We ran LDA on the (110) surface of WMoSi4 [P4/mmm] (4.5 Å film) and found that its electron work function is 4.7 eV.
We ran PBE+D3(BJ) on Janus SnSSe [P3m1] and found that its volume is 24 A^3/atom.
We ran PBEsol on Ti8Si7Ge [P2/m] and found that its near-Fermi-level density of states (DOS, window half-width ≈ 0.4 eV) is 0.631 states/eV per atom.
When a slab cut parallel to the (11-20) plane of InBP2 (roughly 7 angstroms thick, using the ordered phase's crystallographic axes, outermost phosphorus atoms replaced by arsenic) is calculated with PBE, the average distance from each atom to its closest neighbor is 2.125 Å, the vertical distance between the top and bottom atoms is 6.735 Å and the distance from a substituent to the closest unsubstituted atom of the slab is 2.049 Å.
We ran LDA on LaGaTe3 [P3m1] (remark: doubtful) and found that its reciprocal of the direction-averaged inverse hole effective mass is 0.505 m₀.
We ran PBEsol on BaLa2HfO6(0 0 1) [P21/c] (slab thickness = 13.1 Å) and found that its CBM depth below vacuum is 1.1 eV.
We ran PBE on Be2SeS [P-4m2] and found that its Γ-point frequency of the computational cell's topmost phonon branch is 632.2 cm⁻¹ and its mixing energy relative to BeSe and BeS in the F-43m structure is 15.81 meV/atom.
We ran PBEsol on TiNbP2(1 0 0) [Imm2] (slab thickness = 8.3 Å) and found that its near-Fermi-level density of states (DOS, window half-width ≈ 0.2 eV) is 0.928 states/eV per atom.
We ran optB88-vdW on the (110) surface of Ba2S3 [I41md] (4.2 Å film) and found that its CBM depth below vacuum is 2.6 eV.
When InGaN2 [P3m1] is calculated with GFN1-xTB (tight binding), the volume is 15 A^3/atom.
When a neutral Mo-on-Ta antisite in TaWMo2N4 [P3m1] (32-atom cell) is calculated with PBEsol, the average outward displacement of the defect's nearest neighbors is -0.010 Å and the maximum displacement of a host atom from its unrelaxed position is 0.018 Å.
When BAs (boron arsenide) [Fmm2] is calculated with PBE (remark: doubtful: it includes the strain energy of another functional's geometry), the enthalpy of formation is 0.4 eV atom⁻¹.
We ran r2SCAN on an atomically thin sheet of W2Mo2S7Se [Pm] (layer number N = 1) (remark: doubtful: it includes the strain energy of another functional's geometry) and found that its enthalpy of formation is -0.9 eV atom⁻¹.
When a neutral Si-on-Ge antisite (site 1 of 2) in Ge5SiN8 [I-4] (cell size N_atoms = 28) is calculated with LDA, the average outward displacement of the defect's nearest neighbors is -0.088 Å and the maximum displacement of a host atom from its unrelaxed position is 0.093 Å.
When NiNbO4 [P2/c] is calculated with r2SCAN+rVV10, the maximum atom-resolved spin moment is 0.885 μB.
We ran MS2 on a neutral Si-on-Ge antisite in Ge2SiN4 [Fd-3m] (28-atom cell, from the pure elements) (remark: doubtful: it includes the strain energy of another functional's geometry) and found that its defect formation enthalpy ΔH_f is -2.2 eV.
We ran PBEsol on VTaC2 [P4/mmm] and found that its near-Fermi-level density of states (DOS, window half-width ≈ 0.2 eV) is 0.512 states/eV per atom and its average band velocity magnitude at E_F is 5.129 10⁵ m/s.
We ran PBE on a sheet of Ga8Se5S3 and found that its enthalpy of formation is -0.6 eV atom⁻¹.
We ran PBE on a slab cut parallel to the (100) plane of TiMoSi2 (roughly 8 angstroms thick, using the ordered phase's crystallographic axes, outermost titanium atoms replaced by tantalum) and found that its electron work function is 4.5 eV.
We ran PBEsol on ScAgCdAl(1 1 0) [F-43m] (slab thickness = 7.0 Å) and found that its electron work function is 4.1 eV.
We ran PBE on LaMn2Ge2(1 0 1) [I4/mmm] (slab thickness = 7.6 Å) and found that its surface formation energy is 1.3 J m-2.
When sphalerite zinc telluride(1 1 0) (slab thickness = 19.3 Å) is calculated with HSE06@PBE, the ionization potential is 5.6 eV. Experiment gives it an ionisation energy of 5.75 eV ((110) face).
We ran PBEsol on KRb3Ta4O12 [Cm] and found that its volume is 16 A^3/atom.
We ran r2SCAN on a neutral Ba vacancy in BaRh2 [Fd-3m] (24-atom cell) (remark: doubtful: the average over energy may be far from the value at the Fermi level itself, and can even change the other way) and found that its near-Fermi-level density of states (DOS, window half-width ≈ 0.4 eV) is 1.282 states/eV per atom.
We ran PBEsol on TiSn2O6 [C222] and found that its enthalpy of formation is -1.9 eV atom⁻¹.
We ran r2SCAN on a neutral C-on-N antisite in Nb2CN [Pmm2] (32-atom cell) and found that its near-Fermi-level density of states (DOS, window half-width ≈ 0.4 eV) is 0.532 states/eV per atom.
When the (100) surface of Fe2SeTe [Pmmn] (7.8 Å film) is calculated with PBEsol (remark: doubtful), the total magnetic moment per atom is 0.6 Bohr magnetons per atom.
When Ni incorporated on the Co sublattice in fluorite-type cobalt disilicide [Fm-3m] (sublattice concentration 1/8) is calculated with MACE-MPA-0 (machine-learned potential), the substitution energy is 0.1 eV.
We ran r2SCAN on the (100) surface of D022 ZrAl3 [I4/mmm] (7.9 Å film) and found that its near-Fermi-level density of states (DOS, window half-width ≈ 0.2 eV) is 0.619 states/eV per atom.
We ran r2SCAN on TiMoP2(0 1 0) [Imm2] (slab thickness = 4.9 Å) and found that its average distance from each atom to its closest neighbor is 2.386 Å, its film thickness t from the outermost nuclear positions is 3.339 Å and its closest atom–atom distance is 2.320 Å.
We ran LDA on orthorhombic Ni3Sn2 and found that its near-Fermi-level density of states (DOS, window half-width ≈ 0.4 eV) is 0.562 states/eV per atom.
When the (010) surface of Hg2ZnTe3 [Imm2] (13.8 Å film) is calculated with PBE, the surface formation energy is 0.1 J m-2.